Simulation summary

compound & symmetry & experiment & theory & G-modulus [GPa] & E [GPa] \\
\hline
Ti5O2 & C2/c & - & r²SCAN & 89 & 228 \\
TlNbB2O6 & Pna2_1 & - & r²SCAN & 26 & 64 \\
MgAu2 & Cmcm & - & r2SCAN+rVV10 & 34 & 93 \\
Sr2CuWO6 & I4/m & - & r2SCAN+U & 59 & 155 \\
ZnBeGe2N4 & Pc & - & r²SCAN & 126 & 310 \\
K2CoO2 & P2_1/c & - & r2SCAN+U & 14 & 36 \\
CrPTe3 & C2/m & - & r2SCAN+rVV10 & 15 & 39 \\
MnHf8Te6 & Pmmn & - & r²SCAN & 40 & 99 \\
GaZrSe & P4/nmm & - & r²SCAN & 42 & 111 \\
TiIr3Al2 & P4/mmm & - & r²SCAN & 123 & 318 \\
Sr2GeN2 & Cmce & - & r2SCAN+rVV10 & 40 & 100 \\
Ni5Ge3 & C2/c & - & r²SCAN & 65 & 173 \\
lithium hexafluorotantalate & R-3 & - & r2SCAN+D4 & 21 & 44 \\
MoZn6 & C2/m & - & r²SCAN & 46 & 121 \\
X2 phase YSO & - & shear modulus 47 GPa (X2, ceramic), Young's modulus 155 GPa (polycrystal, impulse excitation) & r²SCAN & 63 & 155 \\
In3SbTe3 & I4132 & - & r2SCAN+rVV10 & 16 & 43 \\